Calculated properties

## Ba2Ge [Pnma, #62]
DFT (PBE) results
E_form: -0.51 eV/atom

## TlTe (thallium monotelluride) [I4/mcm, #140]
r²SCAN+rVV10 results
E_form: -0.28 eV/atom
observed: formation enthalpy -45 kJ/mol (at 298 K, by electromotive force measurements)

## Ac2MnFeO6 [P-1]
HSE06 hybrid DFT results
E_form: -2.74 eV/atom

## Ni2O3 (nickelic oxide) [Fddd, #70]
r²SCAN+U results
E_form: -0.86 eV/atom
observed: Ni2O3 (phase not stated): formation enthalpy -489.5 kJ/mol, or -1.015 eV/atom

## C14 Cu2Cd
r2SCAN meta-GGA results
E_form: 0.00 eV/atom
observed: Cu2Cd (MgZn2 type (C14), P63/mmc): formation enthalpy -6.4 kJ/mol (298 K)

## Li2Hf3O7 [P6_3, #173]
HSE06 hybrid DFT results
E_form: -3.25 eV/atom

## Na2ZnSiSe4 [C2, #5]
r2SCAN meta-GGA results
E_form: -0.94 eV/atom

## MgGa2O4 [P4122], no spin
r²SCAN+U results
E_form: -2.48 eV/atom